Simulation summary

## MoNbAlC (P-6m2)
DFT (PBEsol) results
single-crystal elastic constant C33: 322.0 GPa
single-crystal elastic constant C44: 149.9 GPa
Poisson's ratio νH in the Hill approximation: 0.231
longitudinal wave speed cL in a polycrystal: 7.262 km/s
aggregate shear-wave velocity VS: 4.294 km/s
θD from elastic constants: 592.0 K

## lithium calcium germanate (I4̄2m), under biaxial strain of +1.5% in the (001) plane
DFT (PBEsol) results
single-crystal elastic constant C33: 97.74 GPa
single-crystal elastic constant C44: 52.65 GPa
strain energy: 2.488 meV/atom
average in-plane stress (tensile positive): 2.489 GPa
Poisson's ratio νH in the Hill approximation: 0.261
longitudinal wave speed cL in a polycrystal: 6.472 km/s

## potassium mercury phosphide K₄HgP₂ (R3̄m)
DFT (PBEsol) results
single-crystal elastic constant C33: 44.43 GPa
single-crystal elastic constant C44: 5.97 GPa
Poisson's ratio νH in the Hill approximation: 0.286
longitudinal wave speed cL in a polycrystal: 3.247 km/s
aggregate shear-wave velocity VS: 1.778 km/s
θD from elastic constants: 180.6 K

## matlockite (PbFCl) (P4/nmm)
DFT (PBEsol) results
single-crystal elastic constant C33: 70.81 GPa
single-crystal elastic constant C44: 20.74 GPa
Poisson's ratio νH in the Hill approximation: 0.336
longitudinal wave speed cL in a polycrystal: 3.425 km/s
aggregate shear-wave velocity VS: 1.702 km/s
θD from elastic constants: 210.3 K

## InYAl2N4 (I-4)
DFT (PBEsol) results
single-crystal elastic constant C33: 165.5 GPa
single-crystal elastic constant C44: 98.03 GPa
Poisson's ratio νH in the Hill approximation: 0.336
longitudinal wave speed cL in a polycrystal: 6.874 km/s
aggregate shear-wave velocity VS: 3.419 km/s
θD from elastic constants: 483.6 K

## ScInGaN3 (P3m1)
DFT (PBEsol) results
single-crystal elastic constant C33: 398.3 GPa
single-crystal elastic constant C44: 94.88 GPa
Poisson's ratio νH in the Hill approximation: 0.278
longitudinal wave speed cL in a polycrystal: 7.119 km/s
aggregate shear-wave velocity VS: 3.947 km/s
θD from elastic constants: 588.3 K

## aluminum nitride
DFT (PBEsol) results
single-crystal elastic constant C33: 357.2 GPa
single-crystal elastic constant C44: 110.8 GPa
Poisson's ratio νH in the Hill approximation: 0.253
Vickers hardness (empirical model): 18.01 GPa
longitudinal wave speed cL in a polycrystal: 10.54 km/s
aggregate shear-wave velocity VS: 6.059 km/s
measured: C33 390 GPa, C44 120 GPa (wurtzite, 300 K), Poisson's ratio 0.237 (ceramic, sintered, 4-6 um grains, 1-2% voids), Knoop hardness 1200 kgf/mm² (ceramic, 100 g load), longitudinal speed of sound 10.45 km/s (ceramic, sintered, 1-2% porosity, typical value), transverse speed of sound 6.4 km/s (from the single-crystal elastic constants)

## osmium dioxide (P4₂/mnm)
DFT (PBEsol) results
single-crystal elastic constant C33: 691.1 GPa
single-crystal elastic constant C44: 103.3 GPa
Poisson's ratio νH in the Hill approximation: 0.363

## barium nitride hydride (R3̄m)
DFT (PBEsol) results
single-crystal elastic constant C33: 55.54 GPa
single-crystal elastic constant C44: 19.75 GPa
Poisson's ratio νH in the Hill approximation: 0.257
longitudinal wave speed cL in a polycrystal: 3.551 km/s
aggregate shear-wave velocity VS: 2.031 km/s
θD from elastic constants: 235.5 K

## Ag-Cu-Al compound AgCuAl₂ (P3m1)
DFT (PBEsol) results
single-crystal elastic constant C33: 199.0 GPa
single-crystal elastic constant C44: 32.90 GPa
direction-averaged ωp: 6.800 eV
bare in-plane plasma frequency ωp,ab: 6.908 eV
bare c-axis plasma frequency ωp,c: 6.580 eV
directionally averaged resistivity–mean free path product: 11.13 10⁻¹⁶ Ω m²

## rutile germania, under biaxial strain of +0.5% in the (001) plane
DFT (PBEsol) results
single-crystal elastic constant C33: 536.3 GPa
single-crystal elastic constant C44: 137.5 GPa
strain energy: 0.469 meV/atom
average in-plane stress (tensile positive): 1.711 GPa
Poisson's ratio νH in the Hill approximation: 0.253
longitudinal wave speed cL in a polycrystal: 8.011 km/s
measured: unstrained GeO2 (rutile structure, P42/mnm): C33 599.4 GPa (298 K), C44 161.5 GPa (298 K); unstrained GeO2 (rutile, P42/mnm): Poisson's ratio 0.256 (293 K, Hill average of single-crystal elastic constants, ultrasonic pulse), longitudinal speed of sound 8.56 km/s (298 K)

## α-germanium monotelluride, under biaxial strain of +0.8% in the (0001) plane
DFT (PBEsol) results
single-crystal elastic constant C33: 56.11 GPa
single-crystal elastic constant C44: 33.80 GPa
strain energy: 1.020 meV/atom
average in-plane stress (tensile positive): 0.788 GPa
Poisson's ratio νH in the Hill approximation: 0.212
longitudinal wave speed cL in a polycrystal: 3.635 km/s
measured: unstrained GeTe (R3m): Poisson's ratio 0.27 (resonant ultrasound spectroscopy at room temperature), longitudinal speed of sound 2.98 km/s (polycrystal, 300 K, resonant ultrasound)

## wurtzite CdS (P63mc)
DFT (PBEsol) results
single-crystal elastic constant C33: 95.47 GPa
single-crystal elastic constant C44: 15.03 GPa
Poisson's ratio νH in the Hill approximation: 0.371
longitudinal wave speed cL in a polycrystal: 4.186 km/s
aggregate shear-wave velocity VS: 1.893 km/s
θD from elastic constants: 217.9 K
measured: C33 94.1 GPa (hexagonal, single crystal, 298 K), C44 15.04 GPa (hexagonal, single crystal, constant electric field), Poisson's ratio 0.38 (hexagonal, polycrystal, 293 K), longitudinal speed of sound 4.5 km/s (300 K), transverse speed of sound 1800 m/s (hexagonal, point group 6mm, single crystal, shear mode), Debye temperature 216 K (calorimetric, low-temperature limit, T = 0; Mn impurity present)

## PtCuAl2 (P3m1)
DFT (r2SCAN) results
single-crystal elastic constant C33: 275.1 GPa
single-crystal elastic constant C44: 45.41 GPa
direction-averaged ωp: 6.544 eV
bare in-plane plasma frequency ωp,ab: 6.196 eV
bare c-axis plasma frequency ωp,c: 7.189 eV
Poisson's ratio νH in the Hill approximation: 0.348

## zinc(II) oxide, +0.75% [0001] uniaxial strain
DFT (PBEsol) results
single-crystal elastic constant C33: 222.0 GPa
single-crystal elastic constant C44: 35.12 GPa
strain energy: 0.205 meV/atom
uniaxial tensile stress (negative in compression): 1.111 GPa
Poisson's ratio νH in the Hill approximation: 0.374
longitudinal wave speed cL in a polycrystal: 5.894 km/s
measured: unstrained ZnO (P63mc): Poisson's ratio 0.34, longitudinal speed of sound 6.33 km/s; unstrained ZnO (hexagonal, P63mc): C44 42.47 GPa (single crystal, 298 K); unstrained ZnO (zincite, P63mc): C33 218 GPa (single crystal, 298 K)

## Ti-Nb-Co compound TiNbCo₆ (P6̄m2)
DFT (PBEsol) results
single-crystal elastic constant C33: 480.4 GPa
single-crystal elastic constant C44: 113.3 GPa
Poisson's ratio νH in the Hill approximation: 0.289
longitudinal wave speed cL in a polycrystal: 6.754 km/s
aggregate shear-wave velocity VS: 3.682 km/s
θD from elastic constants: 544.9 K

## MgGeN2 (P3m1), -1.5% biaxial strain in the (0001) plane
DFT (PBEsol) results
single-crystal elastic constant C33: 301.8 GPa
single-crystal elastic constant C44: 50.26 GPa
strain energy: 5.789 meV/atom
average in-plane stress (tensile positive): -5.060 GPa
Poisson's ratio νH in the Hill approximation: 0.294
longitudinal wave speed cL in a polycrystal: 7.493 km/s

## niobium monocarbide (P6₃/mmc), in the NbN lattice
DFT (PBEsol) results
single-crystal elastic constant C33: 654.1 GPa
single-crystal elastic constant C44: 95.27 GPa
direction-averaged ωp: 5.740 eV
bare in-plane plasma frequency ωp,ab: 5.102 eV
bare c-axis plasma frequency ωp,c: 6.841 eV
directionally averaged resistivity–mean free path product: 7.583 10⁻¹⁶ Ω m²

## alpha-aluminium fluoride (R3̄c)
DFT (PBEsol) results
single-crystal elastic constant C33: 169.2 GPa
single-crystal elastic constant C44: 73.99 GPa
Poisson's ratio νH in the Hill approximation: -0.008
longitudinal wave speed cL in a polycrystal: 6.265 km/s
aggregate shear-wave velocity VS: 4.448 km/s
θD from elastic constants: 644.5 K

## wurtzite zinc sulphide (P6₃mc)
WC results
single-crystal elastic constant C33: 166.3 GPa
single-crystal elastic constant C44: 28.77 GPa
Poisson's ratio νH in the Hill approximation: 0.342
longitudinal wave speed cL in a polycrystal: 5.683 km/s
aggregate shear-wave velocity VS: 2.785 km/s
θD from elastic constants: 348.0 K
measured: C33 138 GPa (single crystal, ultrasonic), C44 28.6 GPa, Poisson's ratio 0.31 (single crystal); ZnS (F-43m): longitudinal speed of sound 5.398 km/s (295 K, Voigt-Reuss-Hill average of measured elastic constants), transverse speed of sound 2.78 km/s (from the shear modulus and density), Debye temperature 346 K (from elastic constants, from measured elastic constants)

## W-Ti compound W₄Ti (R3̄m)
DFT (PBEsol) results
single-crystal elastic constant C33: 410.0 GPa
single-crystal elastic constant C44: 130.1 GPa
direction-averaged ωp: 5.637 eV
bare in-plane plasma frequency ωp,ab: 5.938 eV
bare c-axis plasma frequency ωp,c: 4.979 eV
directionally averaged resistivity–mean free path product: 11.31 10⁻¹⁶ Ω m²

## BGaP₂ (R3m), under biaxial strain of +3% in the (0001) plane
PBE+D3(BJ) results
single-crystal elastic constant C33: 253.6 GPa
single-crystal elastic constant C44: 71.73 GPa
strain energy: 19.53 meV/atom
average in-plane stress (tensile positive): 6.327 GPa
Poisson's ratio νH in the Hill approximation: 0.173

## Al3PN2 (P3m1)
DFT (PBEsol) results
single-crystal elastic constant C33: 307.8 GPa
single-crystal elastic constant C44: 46.66 GPa
Poisson's ratio νH in the Hill approximation: 0.313
Vickers hardness (empirical model): 8.280 GPa
longitudinal wave speed cL in a polycrystal: 8.284 km/s
aggregate shear-wave velocity VS: 4.319 km/s

## HfSiO4 (I41/amd), at 6 GPa
DFT (PBEsol) results
single-crystal elastic constant C33: 519.6 GPa
single-crystal elastic constant C44: 114.6 GPa
Poisson's ratio νH in the Hill approximation: 0.309
longitudinal wave speed cL in a polycrystal: 7.583 km/s
aggregate shear-wave velocity VS: 3.986 km/s
θD from elastic constants: 606.0 K